At the a test of r2SCAN+U's magnetic order (no splitting calculated) level, Ba3NiO4 (No. 161) shows a HSE06-calculated average altermagnetic (AM) splitting of opposite-spin bands of 0.000 eV.

Experiment gives CaCrO4 (I41/amd) a formation enthalpy of -1379 kJ/mol, or -2.382 eV/atom (tetragonal). At the r2SCAN level, calcium chromate (No. 141) shows a ΔH_f of -2.5 eV atom⁻¹.

At the an optimally tuned hybrid (PBE-based, with a spin-orbit correction) level, Ca2O8Zr3 (No. 6) shows a theoretical optimally tuned hybrid-functional separation between the lowest direct gap and the fundamental gap of 0.20 eV.

According to r2SCAN+U, CaGeO5Ti (No. 15) has a mean atomic volume of 12 Å3/atom.

Measurements on ZnGeP2 (I-42d) find a band gap of 2.0 eV (single crystal, absorption edge and electroreflectance). At the HSE06 level, chalcopyrite-type zinc germanium phosphide shows a theoretical band-gap energy of 1.9 eV.

According to PBEsol+DMFT at 600 K with a fixed double counting, CoO4Pt (No. 10) (double counting: fixed, kelvin: 600) has a magnetic-ion character at the poorer band edge in DMFT, set to 0 if gapless or if a wide band determines the gap of 0.0 %.

According to HSE06, AgScSeS (R3m) has a ΔH_f of -1.4 eV atom⁻¹.

At the r2SCAN+rVV10 level, CoMn3O8Rb (No. 8) shows an incompressibility of 169 GPa.

At the r2SCAN level, AuGdSn (No. 62) shows a total magnetic moment per atom of 2.5 Bohr magnetons per atom.

At the HSE06+D3 level, MnNb2S4 (No. 58) shows a theoretical band-gap energy of 1.0 eV.

According to r2SCAN+U+rVV10, CoTcCl6 (R3) has a highest magnetic moment on any atom of 2.64 Bohr magnetons, a saturation magnetisation μ_0M_s of 0.00 T and an energy change from FM to the most stable non-FM ordering of -18 meV per magnetic atom.

According to r2SCAN+U, Mn2O4Sr (No. 40) has a theoretical density of 5.25 g/cm3 and an energy above the convex hull of competing phases of 39 meV per atom.